DFT results

monoclinic Bi$_{2}$S$_{2}$Te (C2/m) | vdW-DF | V/N: 32.2 Å^3/atom
Hg2Zn3S2Te3 (Imm2), +1% uniaxial strain along [100] | PET-MAD-S 1.6 (machine-learned potential) | V/N: 27.4 Å^3/atom
1T-titanium(IV) telluride (P$\bar{3}$m1), +1% [1$\bar{1}$00] uniaxial strain | r2SCAN+D3(BJ) | V/N: 27.1 Å^3/atom; vs experiment: unstrained TiTe2 (P-3m1): volume 26.76 Å³/atom (diffraction)
orthorhombic AlCuRu (Cmcm) | r2SCAN+rVV10 | V/N: 13.0 Å^3/atom
Ru2AuAl3 (P4/mmm) | DFT (PBEsol) | V/N: 13.9 Å^3/atom
Mg2HgZnTe3Se (Pm) | r2SCAN meta-GGA | V/N: 31.0 Å^3/atom
chalcopyrite MgSnAs2 (I-42d) | DFT (PBEsol) | V/N: 27.5 Å^3/atom
Pb2Cd2S3Te (Pm), +3% uniaxial strain along [010] | HISS | V/N: 30.4 Å^3/atom
rhombohedral ordered Zn$_{0.25}$Hg$_{0.75}$Se$_{0.25}$Te$_{0.75}$ (R3m) | r2SCAN meta-GGA | V/N: 32.2 Å^3/atom
cubic RhLaLiSb (F$\bar{4}$3m) | mBEEF | V/N: 19.4 Å^3/atom
cubic HfGe (Fm$\bar{3}$m) | r2SCAN+SOC | V/N: 19.8 Å^3/atom
trigonal AlIn$_{2}$N$_{3}$ (P3m1), under an applied pressure of 10 GPa | PBEsol+D3(BJ) | V/N: 12.7 Å^3/atom
tetragonal Cd$_{3}$ZnBa (I4mm) | vdW-DF2 | V/N: 28.4 Å^3/atom
rhombohedral In$_{2}$SrP$_{2}$ (R$\bar{3}$m) | r2SCAN meta-GGA | V/N: 26.5 Å^3/atom; vs experiment: In2SrP2 (P63/mmc): volume 25.86 Å³/atom (90 K, diffraction)
SrRuP (P4/nmm), -2.4% biaxial strain in the (001) plane | TM | V/N: 23.1 Å^3/atom
tetragonal AlCd$_{2}$AgTe$_{4}$ (I$\bar{4}$2m), under an applied pressure of 1.5 GPa | r2SCAN+rVV10 | V/N: 31.4 Å^3/atom